DFT results

compound; symmetry; system; theory; remark; result; observed
Co1 Fe2 Ir6; P-31m; under biaxial strain of +3% in the (0001) plane; DFT-r2SCAN; without LO-TO splitting; top zone-centre optical mode 288 cm⁻¹; -
B2 Ge1 Mg1 O6; R-3; -; DFT-PBEsol; -; θ_D from the mean sound velocity 787.0 K; -
Ga2 In3 Sb3 Te3; Pmm2; -; DFT-HSE06; doubtful: it includes the strain energy of another functional's geometry; ΔH_mix relative to Ga₅Sb₃Te₃ (Pmm2) and In₅Sb₃Te₃ (Pmm2) -2.346 meV/atom; -
alpha-Sr₂CrO₄; -; -; PBEsol+SOC; -; calculated E_gap 0.00 eV; Sr2CrO4 (I4/mmm): band gap 0.3 eV (film, in-plane optical conductivity)
Cu1 K1 Na4 O2 Se1; P4/mmm; uniaxial strain ε = -1.5% along [001]; DFT-r2SCAN; doubtful: two programs disagree under PBEsol; double refraction (n_e − n_o) 0.022; -
Au5 Co1; Cmmm; -; DFT-PBEsol; not the ground state; bulk modulus B_0 172 GPa; -
ordered InP₀.₄As₀.₄Sb₀.₂; Imm2; -; DFT-r2SCAN; -; "crystallographic density D_x 5.269 g/cm^3; average nearest-neighbor distance 2.631 Å; length of lattice vector a 4.335 Å; cell parameter along the b axis 4.335 Å; lattice constant c 30.44 Å; average In-site bond length (4 nearest neighbors) 2.650 Å"; -
Pt1 S2 Se2 Sn1; P3m1; -; HSE06+D3(BJ); -; calculated E_g^dir 1.913 eV; -
VTaC; R3m; -; DFT-r2SCAN; -; "average DOS within approximately ±0.2 eV of the Fermi level 0.694 states/eV per atom; avg. Fermi velocity v_F 2.756 10⁵ m/s; direction-averaged Drude plasma frequency 3.270 eV; basal-plane Drude plasma energy ħω_p 3.134 eV; unscreened plasma frequency along c 3.528 eV; ⟨ρλ⟩ (orientational average) 13.87 10⁻¹⁶ Ω m²"; -
F4 Tl2 Zn1; I4/mmm; -; HSE06+BSE; -; 589 nm refractive index with excitonic contributions included 2.109; -
In2 O3; R3m; -; DFT-PBEsol; -; atomic volume 13.3 Å^3/atom; In2 O3 (R-3c): volume 12.61 Å³/atom (diffraction)
Be1 S1 Se1 Te2 Zn3; Pmm2; -; DFT-HSE06; -; atomic volume 23.5 Å^3/atom; -
Cu4 Nb1 Pt1; F-43m; -; PBEsol+DMFT; -; "largest screened d-shell local moment in the paramagnetic phase 0.152 Bohr magnetons; maximum short-time (τ = 0) d-shell moment 1.780 Bohr magnetons; quasiparticle mass enhancement factor m*/m_b 1.054"; -
ordered Hf₀.₂₅Zr₀.₅Ti₀.₂₅N; Pmmm; -; DFT-HSE06; doubtful: it includes the strain energy of another functional's geometry; formation energy from the elements -1.84 eV/atom; -
Cd1 Pb2 S1 Te2; P-3m1; -; DFT-r2SCAN; -; "length of lattice vector a 4.390 Å; lattice constant c 10.68 Å; crystallographic density D_x 7.588 g/cm^3; average nearest-neighbor distance 3.027 Å"; -
Co4 Ta6 Ti1 V1; Amm2; -; DFT-HSE06; -; atomic volume 14.8 Å^3/atom; -